tetragonal Ga2SbAs (space group #115) (+3% (100) biaxial strain) was studied in DFT-LDA, where its average volume per atom equals 26.0 Å3/atom.

Within GGA-PBEsol, hexagonal Pt6PdSi2 (space group #189) is found to have an average volume per atom of 14.9 Å3/atom.

Within AM05, orthorhombic MgCd2SSe2 (space group #44) (-3.6% (001) biaxial strain) is found to have an average volume per atom of 25.9 Å3/atom.

α-SnSe (space group Pnma) was studied in DFT-LDA, where its average volume per atom equals 25.6 Å3/atom. As measured, SnSe (Fm-3m) has a volume of 27.27 Å³/atom (diffraction).